Cu2La [P6/mmm], (11-20)-plane biaxial strain: -1% | PBEsol | lattice constant a 4.258 Å | lattice constant c 3.705 Å | density 7.517 g/cm³ | mean distance to the nearest neighbour 2.660 Å | shortest distance from La to its first shell of neighbours 3.062 Å | longest distance from La to its first shell of neighbours 3.101 Å [measured: unstrained Cu2La (P6/mmm): a = 4.345, c = 3.819 Å (diffraction)]
CoRu3Si4 [Pm], at 4 GPa | PBE | lattice constant a 5.661 Å | lattice constant b 2.932 Å | lattice constant c 6.258 Å | density 7.586 g/cm³ | mean distance to the nearest neighbour 2.386 Å | shortest distance from Si to its first shell of neighbours 2.338 Å
Mn2V2GdEr [C2/m] | PBE+U | lattice constant a 9.204 Å | lattice constant b 5.372 Å | lattice constant c 8.854 Å | β of the conventional cell 90.20 °
SnPbLa6 [P4/mmm] | PBE | lattice constant a 5.067 Å | lattice constant c 10.15 Å | density 7.386 g/cm³ | mean distance to the nearest neighbour 3.567 Å
Ni3Ag3Sn2 [Pmm2], +1% biaxial strain in the (010) plane | PBEsol | lattice constant a 4.477 Å | lattice constant b 5.603 Å | lattice constant c 4.897 Å | density 9.963 g/cm³ | mean distance to the nearest neighbour 2.704 Å | shortest distance from Ni to its first shell of neighbours 2.625 Å
NbFe3Li3O8 [R-3m], -1.5% strain applied along the [0001] axis | PBE | lattice constant a 6.042 Å | lattice constant c 14.69 Å | density 4.391 g/cm³ | mean distance to the nearest neighbour 2.051 Å | shortest distance from Nb to its first shell of neighbours 1.994 Å | longest distance from Nb to its first shell of neighbours 1.994 Å
SnZrPb2O6 [P4/mmm], at 16 GPa | r2SCAN | lattice constant a 4.026 Å | lattice constant c 7.992 Å | density 9.235 g/cm³ | mean distance to the nearest neighbour 2.161 Å | shortest distance from Pb to its first shell of neighbours 2.817 Å | longest distance from Pb to its first shell of neighbours 2.855 Å
MgSiO3 [Cm], (100)-plane biaxial strain: -0.75% | PBEsol | lattice constant a 12.42 Å | lattice constant b 2.791 Å | lattice constant c 5.942 Å | density 3.337 g/cm³ | mean distance to the nearest neighbour 1.741 Å | shortest distance from Mg to its first shell of neighbours 1.823 Å [measured: unstrained MgSiO3 (enstatite (orthorhombic pyroxene), Pbca): density 3.198 g/cm³ (single crystal, 298 K)]
ordered Sc0.5In0.5N [C2/m], (001)-plane biaxial strain: +2.25% | LDA | lattice constant a 14.30 Å | lattice constant b 3.296 Å | lattice constant c 6.275 Å | density 6.517 g/cm³ | mean distance to the nearest neighbour 2.249 Å | shortest distance from N to its first shell of neighbours 2.211 Å
CaZn3O4 [Amm2], -1% biaxial strain in the (010) plane | r2SCAN | lattice constant a 3.348 Å | lattice constant b 7.943 Å | lattice constant c 8.174 Å | density 4.587 g/cm³ | mean distance to the nearest neighbour 1.978 Å | shortest distance from O to its first shell of neighbours 1.938 Å
V2NbTaO10 [Pm] | PBEsol | lattice constant a 6.846 Å | lattice constant b 3.637 Å | lattice constant c 7.536 Å | density 5.108 g/cm³ | mean distance to the nearest neighbour 1.806 Å | β of the conventional cell 111.9 °
MnCrGe [Ima2] | PBE | lattice constant a 7.129 Å | lattice constant b 10.77 Å | lattice constant c 6.325 Å
Ge2As2Te5 [P-3m1], (0001)-plane biaxial strain: -1.2% | rVV10 | lattice constant a 4.174 Å | lattice constant c 17.13 Å | density 5.996 g/cm³ | mean distance to the nearest neighbour 2.945 Å | shortest distance from Te to its first shell of neighbours 2.877 Å | longest distance from Te to its first shell of neighbours 3.079 Å [measured: unstrained Ge2As2Te5 (trigonal, P-3m1): a = 4.084, c = 17.01 Å, density 6.3 g/cm³ (X-ray density)]
ZnHgCd4S6 [Cm] | PBE | lattice constant a 18.11 Å | lattice constant b 4.135 Å | lattice constant c 8.291 Å | density 4.993 g/cm³ | mean distance to the nearest neighbour 2.499 Å | β of the conventional cell 103.3 °
ordered Ta0.2Nb0.8N [P-6m2], (0001)-plane biaxial strain: +1% | PBEsol | lattice constant a 2.962 Å | lattice constant c 14.25 Å | density 9.554 g/cm³ | mean distance to the nearest neighbour 2.224 Å | shortest distance from Nb to its first shell of neighbours 2.224 Å | longest distance from Nb to its first shell of neighbours 2.232 Å
AgPdCs2F6 [Fm-3m] | PBE | lattice constant a 8.991 Å | density 5.429 g/cm³ | mean distance to the nearest neighbour 2.348 Å
ordered Hf0.25Zr0.75O2 [P-4m2], (001)-plane biaxial strain: -3% | PBEsol | lattice constant a 3.471 Å | lattice constant c 10.49 Å | density 7.625 g/cm³ | mean distance to the nearest neighbour 2.042 Å | shortest distance from O to its first shell of neighbours 2.033 Å | longest distance from O to its first shell of neighbours 2.046 Å
SnCdO2 [P2_1/m] | rev-vdW-DF2 | lattice constant a 5.107 Å | lattice constant b 3.550 Å | lattice constant c 7.791 Å | density 6.296 g/cm³ | mean distance to the nearest neighbour 2.140 Å | β of the conventional cell 100.7 °
NiLa2GeO6 [R-3] | PBE+U | lattice constant a 5.591 Å | lattice constant c 13.36 Å
SnPtS4 [P2/m], -0.5% biaxial strain in the (100) plane | PBE+D3(BJ) | lattice constant a 5.339 Å | lattice constant b 3.614 Å | lattice constant c 6.226 Å | density 6.111 g/cm³ | mean distance to the nearest neighbour 2.426 Å | shortest distance from Pt to its first shell of neighbours 2.401 Å
MnFe2V2O8 [Cmce] | PBE+U | lattice constant a 6.267 Å | lattice constant b 11.90 Å | lattice constant c 8.483 Å
BiMgBaCl [P4/nmm] | PBEsol | lattice constant a 5.654 Å | lattice constant c 8.862 Å | density 4.761 g/cm³ | mean distance to the nearest neighbour 2.733 Å | shortest distance from Ba to its first shell of neighbours 3.062 Å | longest distance from Ba to its first shell of neighbours 3.640 Å
Sn2PbBaO6 [P4/mmm], (001)-plane biaxial strain: +1.6% | PBE | lattice constant a 4.226 Å | lattice constant c 8.228 Å | density 7.662 g/cm³ | mean distance to the nearest neighbour 2.253 Å | shortest distance from Sn to its first shell of neighbours 2.034 Å | longest distance from Sn to its first shell of neighbours 2.113 Å
Ga12HgMn4Dy7 [P4/m] | PBE | lattice constant a 10.65 Å | lattice constant c 4.258 Å
Al2Zr2O7 [C2/m], at 8 GPa | r2SCAN | lattice constant a 7.511 Å | lattice constant b 6.986 Å | lattice constant c 5.051 Å | density 4.517 g/cm³ | mean distance to the nearest neighbour 1.801 Å | shortest distance from Al to its first shell of neighbours 1.713 Å
Al3CuCoRu [Amm2], -1.2% strain applied along the [100] axis | PBE | lattice constant a 2.970 Å | lattice constant b 4.153 Å | lattice constant c 12.53 Å | density 6.542 g/cm³ | mean distance to the nearest neighbour 2.520 Å | shortest distance from Cu to its first shell of neighbours 2.554 Å
Pb2GeTe3 [P3m1] | PBEsol | lattice constant a 4.407 Å | lattice constant c 22.02 Å | density 7.800 g/cm³ | mean distance to the nearest neighbour 3.074 Å
ZnCdLi2P2 [R3m], (0001)-plane biaxial strain: -2% | PBEsol | lattice constant a 4.061 Å | lattice constant c 20.55 Å | density 4.303 g/cm³ | mean distance to the nearest neighbour 2.480 Å | shortest distance from P to its first shell of neighbours 2.441 Å | longest distance from P to its first shell of neighbours 2.706 Å
VNbTaN3 [P-6], (0001)-plane biaxial strain: -3% | PBE | lattice constant a 4.979 Å | lattice constant c 2.886 Å | density 9.830 g/cm³ | mean distance to the nearest neighbour 2.028 Å | shortest distance from V to its first shell of neighbours 2.073 Å | longest distance from V to its first shell of neighbours 2.073 Å
monoclinic ZrO2 [P21/c] | PBE | lattice constant a 5.192 Å | lattice constant b 5.245 Å | lattice constant c 5.380 Å | density 5.668 g/cm³ | mean distance to the nearest neighbour 2.095 Å | β of the conventional cell 99.66 ° [measured: a = 5.145, b = 5.208 Å (monoclinic (baddeleyite), on the paper's own axes), density 5.68 g/cm³ (α, monoclinic, 293 K)]
VOBr, sheet | r2SCAN | lattice constant a 3.427 Å | lattice constant b 3.774 Å | mean distance to the nearest neighbour 2.155 Å | height between the outermost atoms 5.500 Å | shortest distance from V to its first shell of neighbours 1.971 Å | longest distance from V to its first shell of neighbours 2.108 Å
Zn2EuGe2 [P4/nmm] | PBE+U | lattice constant a 4.362 Å | lattice constant c 10.80 Å [measured: a = 4.309, c = 10.793 Å (single crystal, single-crystal X-ray diffraction)]